1. CuAlCl₄ (space group I4̄): hybrid DFT (HSE06) volume per atom 27.8 Å3/atom; vs experiment: CuAlCl4 (Pna21): volume = 25.06 Å³/atom (293 K, diffraction)
2. γ-TeO₂: DFT (r2SCAN) volume per atom 15.8 Å3/atom; vs experiment: volume = 15.23 Å³/atom (diffraction)
3. MgSnS₃ (space group Cmc2₁): rev-vdW-DF2 volume per atom 23.3 Å3/atom
4. ZnS₂ (space group Pnnm): hybrid DFT (HSE06) volume per atom 18.1 Å3/atom
5. Ti3TaN4 (space group R-3m): DFT (r2SCAN) volume per atom 9.8 Å3/atom
6. PtCu₃ (space group I4₁32): DFT (r2SCAN) volume per atom 12.6 Å3/atom
7. RbLa₄As₂Te₃ (space group R3̄m): DFT (r2SCAN) volume per atom 34.8 Å3/atom
8. MoO₃ (space group P2₁2₁2₁): DFT (r2SCAN) volume per atom 15.1 Å3/atom; vs experiment: MoO3 (Pnma): volume = 12.68 Å³/atom (293 K, diffraction)
9. MoB₂S₄ (space group P6̄): r2SCAN+rVV10 volume per atom 16.1 Å3/atom
10. Sc3V15C13 (space group P2/m): DFT (r2SCAN) volume per atom 10.7 Å3/atom
11. Nb₈SnC₆As₄ (space group P2/m): DFT (r2SCAN) volume per atom 15.3 Å3/atom
12. Ni₂₃Ge₆Se₄ (space group C222): r2SCAN+rVV10 volume per atom 12.4 Å3/atom